Calculated properties

Ca4GeAs (space group P4/mmm) by r2SCAN => energy of formation -0.93 eV/atom
VMgGe (space group P4/nmm) by PET-MAD-S 1.6 (machine-learned potential) => energy of formation -0.31 eV/atom
L12 SnPt3 (space group Pm-3m) by RPA@r²SCAN => energy of formation -0.45 eV/atom; vs expt.: formation enthalpy = -200.8 kJ/mol (298 K, direct calorimetry)
In2FeSi (space group P63/mmc) by HSE06 (remark: doubtful: it relaxed to a cell whose proportions differ from the given one's by over 8%) => energy of formation 0.29 eV/atom
AsCl2Br (space group P1) by r²SCAN+D3(BJ) => energy of formation -0.79 eV/atom
Au4Pd2Sr (space group I4/mmm) by r²SCAN-L (remark: doubtful: it includes the strain energy of another functional's geometry) => energy of formation -0.44 eV/atom
RbMgAsBr3Cl3 (space group P1) by BEEF-vdW => energy of formation -1.39 eV/atom
Ga2Pd2HfLa (space group P-3m1) by r2SCAN => energy of formation -0.82 eV/atom